Calculations on C5H10N2O7P2 (P-1) (at 2 GPa) with rVV10 (remark: doubtful) yield a m_h* (harmonic average over directions) of 3.358 m₀. Calculations on coesite (SiO2) (C2/c) (-2.4% uniaxial strain along [001], other dimensions held) with DFT-PBEsol yield a m_h* (harmonic average over directions) of 3.364 m₀, a strain energy of 3.468 meV/atom and a σ_uniaxial (tensile > 0) of -3.494 GPa. With DFT-PBEsol, we obtain for HfLiScSe₄ (Imma, no. 74) a m_h* (harmonic average over directions) of 0.318 m₀. Calculations on CuKPRb (P2₁/m, no. 11) with DFT (r2SCAN) (remark: doubtful) yield a m_h* (harmonic average over directions) of 2.296 m₀. With WC, we obtain for NaBaAgSnS4 (I-4) a m_h* (harmonic average over directions) of 1.060 m₀. With DFT (LDA), we obtain for arsenic (R3̄m, no. 166) a m_h* (harmonic average over directions) of 0.885 m₀. Measurements on As (orthorhombic black-phosphorus type, Cmce) find a hole mass of 0.4 m_e (along c, 90 K, NanoARPES). Calculations on AgCd₂GaS₄ (Pmn2₁, no. 31) (uniaxial [001] strain of -2.4%) with DFT-PBEsol yield a m_h* (harmonic average over directions) of 0.380 m₀, a strain energy of 3.283 meV/atom and a σ_uniaxial (tensile > 0) of -1.777 GPa. With DFT-PBEsol, we obtain for Pb5SnS3Te3 (P3m1) (-1.2% uniaxial strain along [0001]) (remark: doubtful: the gap is so narrow that the bands may be inverted) a m_h* (harmonic average over directions) of 0.094 m₀. With DFT (r2SCAN), we obtain for Cs₄PRb₂Sb (P6̄m2, no. 187) a m_h* (harmonic average over directions) of 1.474 m₀, a Hill shear modulus of 4.79 GPa, an E_VRH of 12.61 GPa, a stiffness matrix element C11 of 18.68 GPa and a stiffness matrix element C12 of 10.13 GPa. With rev-vdW-DF2, we obtain for Hf₂S₄Se₂Sn (P3m1, no. 156) (pressure: 0.5 GPa) a m_h* (harmonic average over directions) of 0.311 m₀. Calculations on LuO₃Y (Pnma, no. 62) (under biaxial strain of +1.5% in the (100) plane) with DFT (r2SCAN) yield a m_h* (harmonic average over directions) of 1.007 m₀, a strain energy of 4.365 meV/atom and a direction-averaged in-plane stress σ_ip (positive for tension) of 3.851 GPa. Calculations on Mg₃Se₄Te₂Zn₃ (P3m1, no. 156) with TM yield a m_h* (harmonic average over directions) of 0.331 m₀. Calculations on As₂BiLi₁₂P (Imm2, no. 44) (uniaxial [010] strain of -1.2%) with DFT (r2SCAN) (remark: doubtful) yield a m_h* (harmonic average over directions) of 0.439 m₀. Calculations on Ca₂SrTe₃ (P3̄m1, no. 164) with MN15-L yield a m_h* (harmonic average over directions) of 0.382 m₀ and a median of the optical transition energies of 5.237 eV. With DFT (LDA), we obtain for Cl₅NbRb₂Se (I4mm, no. 107) (remark: doubtful) a m_h* (harmonic average over directions) of 1.545 m₀. Calculations on InSc4N5 (I4/m) (+1.5% biaxial strain in the (001) plane, other dimensions held) with DFT (r2SCAN) yield a m_h* (harmonic average over directions) of 0.448 m₀, a strain energy of 7.175 meV/atom and a direction-averaged in-plane stress σ_ip (positive for tension) of 6.714 GPa. With TPSS, we obtain for AlB₄N₅ (I4̄, no. 82) (uniaxial [001] strain of +1.5%) a m_h* (harmonic average over directions) of 0.606 m₀, a strain energy of 2.338 meV/atom and a σ_uniaxial (tensile > 0) of 7.728 GPa. With DFT (r2SCAN), we obtain for BBaBiS₄ (C2/m, no. 12) a m_h* (harmonic average over directions) of 0.800 m₀. With DFT-PBEsol, we obtain for AsCs₂PPb₂ (R3m, no. 160) a m_h* (harmonic average over directions) of 0.409 m₀. With r²SCAN+D3(BJ), we obtain for Bi₂O₄Sr (C2/m, no. 12) (pressure: 2 GPa) (remark: doubtful) a m_h* (harmonic average over directions) of 1.518 m₀. With r²SCAN+D4, we obtain for C₆H₂B₂Cl₂Se₄ (P1̄, no. 2) (pressure: 2 GPa) (remark: doubtful) a m_h* (harmonic average over directions) of 1.998 m₀. Calculations on C₂₀H₁₉NO₄ (P1̄, no. 2) ((010) plane strained biaxially by -3.6%, remaining dimensions unchanged) with DFT (LDA) (remark: doubtful) yield a m_h* (harmonic average over directions) of 3.349 m₀. Calculations on As₂O₆Ra (P3̄1m, no. 162) with hybrid DFT (HSE06) (remark: doubtful) yield a m_h* (harmonic average over directions) of 1.794 m₀. Calculations on Al₄SSe₄Te (Pmm2, no. 25) with mBJ yield a m_h* (harmonic average over directions) of 1.886 m₀.